scandium silver carbide ScAgC2 in P4/nmm, #129, at 6 GPa; DFT-LDA; atomic volume 11.7 Å3/atom
L12 PdPt3; EAM (force field); Hill-averaged shear modulus GH 64.08 GPa; isotropic Young's modulus in the Voigt–Reuss–Hill (VRH) scheme 178.8 GPa; C11 343.0 GPa; C12 254.1 GPa; C44 81.89 GPa; VRH Poisson's ratio 0.395
zircon-type SmVO4; PBE+U; enthalpy of formation -3.19 eV/atom
intermetallic TiTa2 in P-3m1, #164; DFT (PBE) (remark: without LO-TO splitting); top zone-centre optical mode 164 1/cm
CdZnSi2O6 in R3, #146, +3% uniaxial strain along [1-100]; DFT (PBEsol); E_strained − E_unstrained 7.708 meV atom⁻¹; stress along the uniaxial loading direction (positive for tension) 8.426 GPa
Li2SnTeO6 in R3, #146; SevenNet-l3i5 (machine-learned potential); K0 122 GPa
zirconium molybdenum sulfide ZrMoS4 in P-6m2, #187; PBE+D3(BJ) (remark: without LO-TO splitting); top zone-centre optical mode 425 1/cm
ε-InSe in P-6m2, #187; PBE+D3 (remark: doubtful: it includes the strain energy of another functional's geometry); enthalpy of formation -0.53 eV/atom [expt.: InSe (R3m): formation enthalpy = -118 kJ/mol (at 298 K)]
AgCu2Al in F-43m; rev-vdW-DF2; theoretical band gap 0.00 eV
CdHgSTe in P3m1, -2% biaxial strain in the (0001) plane; HSE06 hybrid DFT; theoretical band gap 0.00 eV
MnGeS2 in Pmmm, #47; PET-OMat-S (machine-learned potential); θD^el 380.9 K
Ta4MnS8 in P63/mmc, +2.4% biaxial strain in the (0001) plane, other dimensions held; DFT (PBE) (remark: doubtful); density of states N(E) averaged over approximately EF ± 0.4 eV 0.362 states/eV per atom; DOS spin polarization near EF 18.98 %
strontium calcium fluoride SrCa2F6 in I4/mmm, #139, -2% biaxial strain in the (001) plane; DFT (PBE); εzz (z normal to the (001) plane) 1.171 %
hafnium zirconium selenide HfZr2Se6 in C2/m, #12, +2.4% uniaxial strain along [100]; SevenNet-l3i5+D3(BJ) (machine-learned potential); atomic volume 24.9 Å3/atom
hafnium palladium sulfide HfPdS4 in P2/m, #10; vdW-DF-C09; Hill-averaged shear modulus GH 28.58 GPa; isotropic Young's modulus in the Voigt–Reuss–Hill (VRH) scheme 72.01 GPa; VRH Poisson's ratio 0.260
In2TeS in R-3m, #166; PET-OMAD-S (machine-learned potential); atomic volume 25.4 Å3/atom
Ta3Nb3C2B4 in P-3m1; r2SCAN meta-GGA; atomic volume 11.8 Å3/atom
aluminum scandium indium nitride AlScInN3 in C2/c, #15, C2 order with 71% unlike pairs; vdW-DF-C09 (remark: doubtful: it includes the strain energy of another functional's geometry); enthalpy of formation -1.25 eV/atom
VHI in P6_3/mmc, #194; DFT (PBEsol); density of states N(E) averaged over approximately EF ± 0.2 eV 1.243 states/eV per atom; DOS spin polarization near EF 100 %; largest on-site spin moment 2.489 μ_B
Hf2Nb2Mo2C5 in Cm, -1.6% biaxial strain in the (001) plane; DFT-LDA; density of states N(E) averaged over approximately EF ± 0.4 eV 0.351 states/eV per atom
cadmium manganese zinc sulfide Cd2MnZnS4 in Cm, #8; DFT (PBE); enthalpy of formation -0.64 eV/atom
WTeO6 in P4/mmm, #123; SevenNet-0 (machine-learned potential); K0 178 GPa
NaAuTe in P63/mmc, -1% uniaxial strain along [0001]; vdW-DF; min. optical phonon freq. at Γ (imag. as negative) -26.00 1/cm
Ta2NbN3 in Cm; DFT-LDA; density of states N(E) averaged over approximately EF ± 0.2 eV 0.057 states/eV per atom